DFT results

[a fit to the RPA's screening (on r2SCAN's bands)] Ba2Y2O5 (No. 55): range-separation parameter = 1.35 Å⁻¹
[r2SCAN with independent particles and HSE06's gap] tetragonal LaOF: Abbe number = 52.3, polarization anisotropy of the absorption onset = 0.07 eV, independent-particle electronic dielectric constant = 3.24, maximum theoretical power conversion efficiency (PCE) of a solar absorber layer 500 nm thick = 0.0 %, abs. coeff. (589 nm) = 0.00 per μm
[HSE06 with spin-orbit coupling where it matters, averaged at 300 K, over all directions] KScS2 (No. 166): ⟨m_h*⟩ (HSE06) = 0.75 m_0
[r2SCAN meta-GGA] Ba2CdS3 (No. 62): theoretical density = 4.71 g cm⁻³, E_hull (compound itself excluded from the hull) = -24 meV/atom, cohesive energy per atom = 4.25 eV per atom
[r2SCAN meta-GGA] TiSnO4 (I41md), no spin: ΔH_f = -2.55 eV per atom
[r2SCAN meta-GGA] Zn2SiO4 (I-42d): calculated direct band gap = 3.47 eV; vs observed: Zn2SiO4 (willemite, R-3): band gap = 5.4 eV
[HSE06 hybrid DFT] In2F3 (No. 14): calculated electronic band gap = 2.16 eV
[DD-RSH-CAM with spin-orbit coupling] SbSiTe3 (No. 148): calculated electronic band gap = 0.74 eV; vs observed: band gap = 0.6 eV (powder, optical absorption edge)
[r2SCAN with the coupling to phonons] Hf3ZrN4 (No. 166): r2SCAN Sommerfeld coefficient = 10.51 mJ/(mol K²)
[r2SCAN meta-GGA] Pb(OH)I (No. 62): vertical energy gap from the conduction band edge to the next band up = 0.47 eV, smallest energy separation to the next band among states near the valence band maximum = 0.00 eV, lowest hole effective mass in any crystal direction = 0.60 m_0, hole effective mass in the heaviest direction = 5.48 m_0, magnitude of the exchange splitting of the valence band edge = 0.00 eV, VB1–VB2 splitting at the VBM = 0.16 eV
[evGW0 from r2SCAN] InSiO3 (P-31m): minimum direct band gap (evGW0) = 4.57 eV
[r2SCAN meta-GGA] MgZn2O3 (Cmc21), temperature: 300: lattice thermal conductivity along the most conductive direction at room temperature (BTE, r2SCAN) = 30.10 W/mK, average LTC at room temperature excluding isotope scattering, from r2SCAN Boltzmann transport calculations = 27.72 W/mK, proportion of heat-carrying phonon scattering due to four-phonon interactions in an r2SCAN BTE calculation at room temperature = 6.6 %, mean free path above which phonons carry half of the heat at room temperature (Boltzmann transport, r²SCAN) = 134.8 nm, κ_L along a at room temperature (BTE, r2SCAN) = 23.52 W/mK, κ_L along b at room temperature (r2SCAN, phonon BTE) = 24.61 W/mK